DFT-r2SCAN predicts that Ag9Al5Zn (R3) has a density of states N(E) averaged over approximately EF ± 0.4 eV of 0.288 states/eV per atom.
PBEsol+DMFT gives CoPt2Cu3 (Pmmm) (+0.5% biaxial strain in the (001) plane) a max. long-lived d moment (PM state) of 1.386 Bohr magnetons, a maximum equal-time d-shell moment of 1.812 Bohr magnetons and a quasiparticle mass renormalization of 2.469.
DFT-PBEsol predicts that RbK2Cu3P2 (R-3m) (remark: doubtful) has an average ε∞ of 7.761 and a polarization-averaged long-wavelength refractive index of 2.786.
DFT-r2SCAN predicts that Nb₅WCo₄ (P4/mmm, No. 123) has a volume per atom of 14.6 Å^3/atom.
MACE-MPA-0 (machine-learned potential) predicts that C₆H₂₈N₆S₆Pb₂ (P1̄, No. 2) has a bulk modulus B of 12 GPa.
DFT-HSE06 gives CsCdCoH₆ (P312, No. 149) (at a pressure of 12 GPa) a volume per atom of 11.0 Å^3/atom.
MACE-MPA-0 (machine-learned potential) gives LiAu₅ (P2/m, No. 10) a bulk modulus B of 110 GPa.
DFT (LDA) gives ReZrSe₄ (Cmmm, No. 65) a magnetic moment per atom of 0.14 μB/atom.
r2SCAN+D3(BJ) gives C₆F₄Cl₂ (P2₁/c, No. 14) a mean radius of the first coordination shell around the chlorine site of 1.706 Å.
mBEEF predicts that CeScSi (I4/mmm, No. 139) (remark: doubtful: the cell isn't fully relaxed) has a volume per atom of 24.5 Å^3/atom. When CeScSi (I4/mmm) is measured, the volume is 24.26 Å³/atom (diffraction).
DFT-r2SCAN predicts that ordered AlSb₀.₅As₀.₅ (P6̄m2, No. 187) has a volume per atom of 20.7 Å^3/atom.
OFR2 gives WRu4 (I4/m) a volume per atom of 13.9 Å^3/atom.
DFT-PBEsol gives TaRuCoAl (Pmmm, No. 47) a lowest ω_opt(Γ) (< 0 if imaginary) of 144.9 cm^-1.
DFT-HSE06 predicts that Cr₃Au₅ (Cmmm, No. 65) (remark: not the ground state) has a calculated energy gap of 0.00 eV.
HSE03 gives LaYFe₂CSi₂ (Cm, No. 8) (under uniaxial strain of +2.4% in the [010] direction) a density of states N(E) averaged over approximately EF ± 0.2 eV of 0.331 states/eV per atom, a strain energy Es of 6.345 meV per atom and a uniaxial stress (+ tensile, − compressive) of 5.172 GPa.
MACE-MPA-0 (machine-learned potential) predicts that YZrCo₂ (P4/mmm, No. 123) has a bulk modulus B of 109 GPa.
DFT-r2SCAN gives KAl2TaO6 (R-3) a volume per atom of 12.1 Å^3/atom.
M06-SX predicts that RbKPb₂As₂ (P3m1, No. 156) has a calculated lowest direct band-gap energy E_dir of 0.887 eV.
rev-vdW-DF2 predicts that CrAs₂Se₆ (R3, No. 146) (ε_biax = +0.8% in the (0001) plane) has a volume per atom of 26.2 Å^3/atom.
mBJ gives BaSrBi₄O₁₂ (C2/m, No. 12) (ε_biax = -1.6% in the (001) plane) a calculated energy gap of 2.54 eV.
DFT (LDA) predicts that MgPbZn₄Te₆ (P3m1, No. 156) has a volume per atom of 31.0 Å^3/atom.
DFT-HSE06 gives Au₃AlSbP (P2₁/m, No. 11) a density of states N(E) averaged over approximately EF ± 0.4 eV of 0.279 states/eV per atom.
r2SCAN+SOC gives SrAg₃Al₂ (P6/mmm, No. 191) a volume per atom of 20.6 Å^3/atom.
HSE06+D3(BJ) gives C₇H₉NO₂Se (P1, No. 1) (at the lattice parameters of C₇H₉NO₂S) (remark: doubtful) a directionally averaged hole effective mass (harmonic mean) of 2.884 mₑ.